DFT results

TiOCl2 (P4/mmm) was studied in PET-OMat-S (machine-learned potential), where its volume per atom equals 22 Å^3/atom.
NaLiB2H8 (Amm2) was studied in DFT-PBEsol, where its volume per atom equals 9 Å^3/atom.
Within DFT-PBEsol, Zn4CdTe5 (I-4m2) (at 4 GPa) is found to have a volume per atom of 27 Å^3/atom.
WTiO5 (Pmn21) (+0.5% biaxial strain in the (010) plane) was studied in DFT-PBE, where its volume per atom equals 14 Å^3/atom.
Within r²SCAN+D3(BJ), WTaS2Te2 (Cm) (+3% uniaxial strain along [010]) is found to have a volume per atom of 22 Å^3/atom.
Within rigid-ion Morse (force field), SnGe3O8 (Cmmm) (-1.2% uniaxial strain along [010]) is found to have a volume per atom of 10 Å^3/atom.
theta-TaN (P-6m2) (-1% biaxial strain in the (0001) plane) was studied in DFT-PBEsol, where its volume per atom equals 10 Å^3/atom. As measured, unstrained TaN (P-6m2) has a volume of 10.78 Å³/atom (diffraction).
Al4NPAs2 (I-4) was studied in DFT-PBEsol, where its volume per atom equals 18 Å^3/atom.
GeSiC2 (P-6m2) (+1% uniaxial strain along [0001]) was studied in vdW-DF-cx, where its volume per atom equals 15 Å^3/atom.
Within DFT (LDA), GaRhLi2 (F-43m) is found to have a volume per atom of 12 Å^3/atom. Experimentally, GaRhLi2 (F-43m) has a volume of 13.72 Å³/atom (diffraction).
AlGa2PAs2 (I-4m2) was studied in PET-OMAD-S (machine-learned potential), where its volume per atom equals 22 Å^3/atom.
Mo3WS8 (Cm) (+2% uniaxial strain along [010]) was studied in PET-OMAD-S+D3(BJ) (machine-learned potential), where its volume per atom equals 16 Å^3/atom.
Within DFT-PBEsol, Ni2Pd (P63/mmc) (at 7.5 GPa) is found to have a volume per atom of 12 Å^3/atom.
Within SevenNet-0 (machine-learned potential), Na2NbSbO6 (R-3) is found to have a volume per atom of 12 Å^3/atom.
AlInN2 (Pmc21) (+0.8% biaxial strain in the (001) plane) was studied in DFT-PBE, where its volume per atom equals 13 Å^3/atom.
Within DFT-PBE, ZrSi3O8 (P3m1) is found to have a volume per atom of 20 Å^3/atom.
rock salt SiC was studied in non-SCC DFTB (tight binding), where its volume per atom equals 11 Å^3/atom. In experiments on SiC (R3m), the volume is 10.33 Å³/atom (diffraction).
CdPbS2 (P-6m2) was studied in r²SCAN+rVV10, where its volume per atom equals 31 Å^3/atom.
SrCd2As2 (P-3m1) (+1.2% biaxial strain in the (0001) plane) was studied in PET-MAD-S 1.6 (machine-learned potential), where its volume per atom equals 26 Å^3/atom.
TaScGe4 (F222) (-0.8% uniaxial strain along [100]) was studied in DFT-PBE, where its volume per atom equals 17 Å^3/atom.
Within MACE-MPA-0 (machine-learned potential), InPb (I-4m2) is found to have a volume per atom of 31 Å^3/atom.
HfGeO4 (P-421m) was studied in DFT-PBE, where its volume per atom equals 11 Å^3/atom. When HfGeO4 (I41/a) is measured, the volume is 10.34 Å³/atom (diffraction).
Hg5In3O4 (C2/m) (at 5 GPa) was studied in DFT-PBE, where its volume per atom equals 19 Å^3/atom.
Ta3VO10 (Amm2) was studied in PET-OMAD-S (machine-learned potential), where its volume per atom equals 16 Å^3/atom.